orthorhombic BaGe (Cmcm, no. 63) by r²SCAN => density of states within about 0.2 eV of the Fermi level 0.228 states/eV per atom, Drude plasma energy (mean over directions) 1.835 eV, resistivity times mean free path, ρλ (mean over directions) 70.14 10⁻¹⁶ Ω m²
rhombohedral MoVC (R3m, no. 160) by SevenNet-l3i5 (machine-learned potential) => lowest optical phonon at the zone centre (negative if imaginary) 173.6 cm⁻¹
GaAlN2 (R3m) by GW (G0W0 from PBEsol) => calculated smallest direct gap 4.108 eV
OsO2 (P42/mnm), at 5 GPa by PBEsol => bulk modulus 338 GPa
Nb$_{2}$CSn MAX phase by r²SCAN => density of states within about 0.2 eV of the Fermi level 0.414 states/eV per atom
Mo (Im-3m) by optB88-vdW => density of states within about 0.2 eV of the Fermi level 0.637 states/eV per atom, mean Fermi velocity 8.017 10⁵ m/s, Drude plasma energy (mean over directions) 8.723 eV, resistivity times mean free path, ρλ (mean over directions) 5.851 10⁻¹⁶ Ω m²; vs lab value: plasma energy = 7.2 eV (295 K, Drude fit); Mo (Im-3m): product of resistivity and mean free path = 7.7 10⁻¹⁶ Ω m² (film, 295 K, by Fuchs' model, Fuchs-Sondheimer fit of resistivity against thickness)
rhombohedral ZnHgSSe (R3m, no. 160) by PET-OMAD-S (machine-learned potential) => formation energy -0.42 eV per atom
CrB-type CaSi (Cmcm, no. 63) by PBE (remark: doubtful) => mean Fermi velocity 3.436 10⁵ m/s